Simulation summary

1. Ta5FeRu6 (Immm, #71): DFT (r2SCAN) average volume per atom 15.4 Å³ per atom
2. orthorhombic WF6: r²SCAN+rVV10 average volume per atom 13.5 Å³ per atom; vs measured: volume = 14.36 Å³/atom (diffraction)
3. Ba3AgTe2O9 (P-3m1, #164): DFT (r2SCAN) average volume per atom 15.1 Å³ per atom
4. BaTaSbO6 (P-31c, #163): DFT (r2SCAN) average volume per atom 15.8 Å³ per atom
5. CeRu2Ge2 (I4/mmm, #139): DFT (r2SCAN) average volume per atom 18.2 Å³ per atom
6. C13H16FN5O2S2 (P-1, #2): r²SCAN+rVV10 average volume per atom 9.6 Å³ per atom
7. Sr3S2I2 (C2/m): r²SCAN+rVV10 average volume per atom 35.4 Å³ per atom
8. PtAl6Ge2 (P-62m, #189): DFT (r2SCAN) average volume per atom 16.8 Å³ per atom
9. Sr2Pd4SnAs3 (P-4m2): DFT (r2SCAN) average volume per atom 20.7 Å³ per atom
10. Ba2Pt2Al (R-3m): r²SCAN+rVV10 average volume per atom 31.7 Å³ per atom
11. NiPd5Zn4 (P4/mmm, #123): DFT (r2SCAN) average volume per atom 13.7 Å³ per atom
12. Sc5TiAs6 (C2/m, #12): DFT (r2SCAN) average volume per atom 19.9 Å³ per atom
13. Ru3Ge7 (Im-3m): DFT (r2SCAN) average volume per atom 16.3 Å³ per atom
14. CeCrZrO6 (P42nm, #102): r²SCAN+U average volume per atom 12.5 Å³ per atom
15. RbAg2TaS4 (Ama2): r²SCAN+rVV10 average volume per atom 27.1 Å³ per atom
16. YMn6Al6 (Imm2, #44): DFT (r2SCAN) average volume per atom 15.6 Å³ per atom
17. CaLaAsS (R3m, #160): r²SCAN+rVV10 average volume per atom 26.6 Å³ per atom
18. ZrS2 (P63/mmc, #194): r²SCAN+rVV10 average volume per atom 25.0 Å³ per atom
19. Y2Ag2US6 (C2/m, #12): DFT (r2SCAN) average volume per atom 25.1 Å³ per atom
20. vergasovaite (Cu3MoO5(SO4)): DFT (r2SCAN) average volume per atom 12.1 Å³ per atom
21. Sr4Al5Si6 (Cmc21): DFT (r2SCAN) average volume per atom 23.1 Å³ per atom
22. YNbAsO (P4/nmm, #129): DFT (r2SCAN) average volume per atom 17.7 Å³ per atom
23. Y2Bi2O7 (Fd-3m, #227): DFT (r2SCAN) average volume per atom 14.4 Å³ per atom
24. NiRh14Zn (Amm2): DFT (r2SCAN) average volume per atom 13.6 Å³ per atom